Computed values

Task: estimate the HSE06@PBE result for TaPb₂LaO₆ (Pmm2, No. 25).
Answer: calculated band gap 3.00 eV

In the lab, Pd2LaAs2 (I4/mmm) shows a band gap of 0 eV (ThCr2Si2 type, collapsed tetragonal, a metal, no gap).
Q: What does LDA give for Pd₂LaAs₂ (I4/mmm, No. 139)?
A: The calculated band gap is 0.00 eV.

Q: What does HSE06 give for In₃ScO₆ (R3̄, No. 148)?
A: The calculated band gap is 3.37 eV.

Task: estimate the PBE0@PBE result for AlGaIn₂O₆ (P6̄m2, No. 187) (biaxially strained by +3.6% in the (0001) plane).
Answer: calculated band gap 3.85 eV

Task: estimate the r²SCAN result for PbGeCSi (R3m) (at 8 GPa).
Answer: calculated band gap 0.00 eV

In the lab, Cs3Bi (phase not stated) shows a band gap of 0.5 eV.
Q: What does WC give for Cs3Bi (P63/mmc)?
A: The calculated band gap is 0.00 eV.

Q: What does GGA-PBE give for SnPbNa₂O₄ (P6̄m2, No. 187)?
A: The calculated band gap is 0.00 eV.

Q: What does GGA-PBEsol give for ZnHg₂Te₃ (C2, No. 5) (-0.5% [001] uniaxial strain)?
A: The calculated band gap is 0.30 eV.

Task: estimate the GGA-PBEsol result for Ni₂Pt₃Co (C2/m, No. 12) (biaxially strained by +1.5% in the (001) plane).
Answer: calculated band gap 0.00 eV

Measurements on ZnMgO2 (alloy, P63mc) find a band gap of 4.5 eV (film).
Task: estimate the r²SCAN result for ZnMgO₂ (P4̄m2, No. 115).
Answer: calculated band gap 2.51 eV

Experiment gives CdCNi3 (Pm-3m) a band gap of 0 eV (cubic anti-perovskite, a metal, no gap).
Q: What does LAK give for antiperovskite CdCNi₃?
A: The calculated band gap is 0.00 eV.

Q: What does HSE06@PBE give for ZnCd₃Se₄ (P4̄3m, No. 215)?
A: The calculated band gap is 1.43 eV.

Task: estimate the HSE03 result for ZrAg₂BaTe₄ (Cmm2, No. 35).
Answer: calculated band gap 1.77 eV

Q: What does LDA+SOC give for InCl (indium monochloride) (Cmcm, No. 63) (+1.2% [010] uniaxial strain)?
A: The calculated band gap is 0.76 eV.

Q: What does r²SCAN give for Fe₃SnGe₂ (P6̄m2, No. 187) (spin polarisation off)?
A: The calculated band gap is 0.00 eV.

Experimentally, unstrained SiC (33R, R3m) has a band gap of 3.0 eV.
Task: estimate the mBJ result for 33R-carborundum (+3% [112̄0] uniaxial strain).
Answer: calculated band gap 2.60 eV

Task: estimate the SCAN result for NiTiGe₂ (Pmn2₁, No. 31) (biaxially strained by -0.75% in the (001) plane).
Answer: calculated band gap 0.00 eV

Task: estimate the GGA-PBE result for GaScO₃ (Cm, No. 8) (biaxially strained by -1.6% in the (010) plane).
Answer: calculated band gap 2.88 eV

Q: What does GGA-PBE give for SnSi3O8 (Fmm2)?
A: The calculated band gap is 3.31 eV.

Q: What does GGA-PBEsol give for SrC2N2Se2 (C2/c) (-1.2% uniaxial strain along [001])?
A: The calculated band gap is 3.17 eV.

Task: estimate the revPBE result for ZrSiC2 (P63mc) (-2% biaxial strain in the (0001) plane).
Answer: calculated band gap 0.77 eV

Task: estimate the GGA-PBE result for Mo₃Ag (Pm3̄m, No. 221).
Answer: calculated band gap 0.00 eV

Task: estimate the rSCAN result for Ni2SeS (P-6m2).
Answer: calculated band gap 0.00 eV

Task: estimate the GGA-PBE result for PbSnO2S (Amm2).
Answer: calculated band gap 0.00 eV

Q: What does AM05 give for Ba₂SiNbS₆ (P3̄m1, No. 164)?
A: The calculated band gap is 0.00 eV.

Task: estimate the HSE06 result for Al₂Sc₃InN₆ (P3m1, No. 156).
Answer: calculated band gap 2.75 eV

Q: What does PBE0@PBE give for KLaHf2O6 (Pmm2)?
A: The calculated band gap is 6.26 eV.

Q: What does r2SCAN+D3(BJ) give for Cu₂SSe (P3m1, No. 156)?
A: The calculated band gap is 0.00 eV.

Task: estimate the GGA-PBEsol result for NiCu7In4 (P-3m1) (at 12 GPa).
Answer: calculated band gap 0.00 eV

Task: estimate the optB86b-vdW result for Mo₈ZrHf₃ (R3m, No. 160).
Answer: calculated band gap 0.00 eV

Q: What does rSCAN give for a sheet of HfSSe?
A: The calculated band gap is 1.22 eV.

In the lab, Zn2MgO3 (alloy, P63mc) shows a band gap of 3.99 eV (film, optical transmission).
Q: What does GGA-PBEsol give for Zn₂MgO₃ (P3m1, No. 156) (P3m1 atomic arrangement with 33% mixed pairs)?
A: The calculated band gap is 1.15 eV.